Simulation summary

wurtzite ZnTe, (10-10)-oriented surface, 14.8 Å thick layer | PBEsol | calculated minimum vertical band gap 1.564 eV [experimental value: ZnTe (P63mc): band gap = 2.3 eV (nanostructure, micro-photoluminescence of single nanowires at room temperature)]
Mg2Ti3O8 [#12], (100)-oriented surface, 4.9 Å thick layer | PBE+U | calculated minimum vertical band gap 3.283 eV
La2GaAlO6 [I4/m], (100) surface, 8.1 Å film | PBEsol | calculated minimum vertical band gap 3.339 eV
ZrSeTe [#156], atomically thin sheet, 2L | r²SCAN+D3(BJ) (remark: doubtful: the gap is so narrow that the bands may be crossed or inverted) | calculated minimum vertical band gap 0.649 eV
rock-salt RbBr [Fm-3m], (110) surface, 7.4 Å film | PBE0@PBE | calculated minimum vertical band gap 5.388 eV [experimental value: bulk RbBr (rock salt, Fm-3m): band gap = 7.2 eV (mostly low-temperature values)]
MgZnSe2 [#186], (10-10)-oriented surface, 7.2 Å thick layer | PBE0@PBE | calculated minimum vertical band gap 3.529 eV
CsNiCl3-type CsCdBr3, (10-10)-oriented surface, 20.5 Å thick layer | TPSS | calculated minimum vertical band gap 3.281 eV [experimental value: bulk CsCdBr3 (P63/mmc): optical gap = 4.1 eV (experimental value quoted from earlier work)]
alpha-quartz SiO2, (0001)-oriented surface, 9.1 Å thick layer | PBEsol+D3(BJ) | calculated minimum vertical band gap 3.910 eV [experimental value: bulk SiO2 (P42/mnm): optical gap = 8.75 eV (single crystal, 290 K, optical absorption threshold)]
M-YTaO4 | PBE | calculated minimum vertical band gap 4.158 eV [experimental value: band gap = 5.0 eV (transmittance)]
WMoSe4 [#51], atomically thin sheet, 2L | r²SCAN+D3(BJ) | calculated minimum vertical band gap 1.518 eV [experimental value: bulk WMoSe4 (alloy, P63/mmc): smallest direct gap = 1.6 eV (80 K, reflectance)]
YSc2N3 [#12], (010)-oriented surface, 14.8 Å thick layer | PBE0 | calculated minimum vertical band gap 1.952 eV
InGa2N3 [#36], (100)-oriented surface, 5.0 Å thick layer | revPBE+D3(BJ) | calculated minimum vertical band gap 1.262 eV
rhombohedral LaAlO3 [R-3c], (11-20) surface, 10.7 Å film | HSE06 | calculated minimum vertical band gap 5.199 eV [experimental value: bulk LaAlO3 (R-3c): band gap = 5.6 eV (single crystal, optical measurement)]
SrCdZnAs2 [#156], (11-20)-oriented surface, 6.5 Å thick layer | HSE06@PBE | calculated minimum vertical band gap 1.000 eV
InGaS2 [R3m], sheet, 1 layer | r²SCAN+D3(BJ) | calculated minimum vertical band gap 2.433 eV
YCl3 [#12], atomically thin sheet, 2L | rVV10 | calculated minimum vertical band gap 4.743 eV
orthorhombic GeS [Pnma] | HSE06@PBE | calculated minimum vertical band gap 1.807 eV [experimental value: smallest direct gap = 1.59 eV (single crystal, 295 K, photoreflectance)]
Ge2Sb2Se5 [#164] | HSE06@PBE | calculated minimum vertical band gap 0.467 eV
GeSSe [#156], atomically thin sheet, 2L | HSE06 | calculated minimum vertical band gap 1.188 eV
AlPO4 [P21], (001) surface, 13.5 Å film | LAK | calculated minimum vertical band gap 4.968 eV
karrooite (MgTi2O5) [Cmcm], (001) surface, 15.2 Å film | PBE | calculated minimum vertical band gap 2.585 eV [experimental value: bulk MgTi2O5 (pseudobrookite, Cmcm): band gap = 3.4 eV]
Na2BrCl [#123], (110)-oriented surface, 5.8 Å thick layer | PBE0@PBE | calculated minimum vertical band gap 6.680 eV
W2MoS4Se2 [#8], atomically thin sheet, 1-layer slab | HSE06@PBE | calculated minimum vertical band gap 2.329 eV
wurtzite GaAs | r²SCAN | calculated minimum vertical band gap 0.943 eV [experimental value: GaAs (zincblende, F-43m): band gap = 1.4 eV]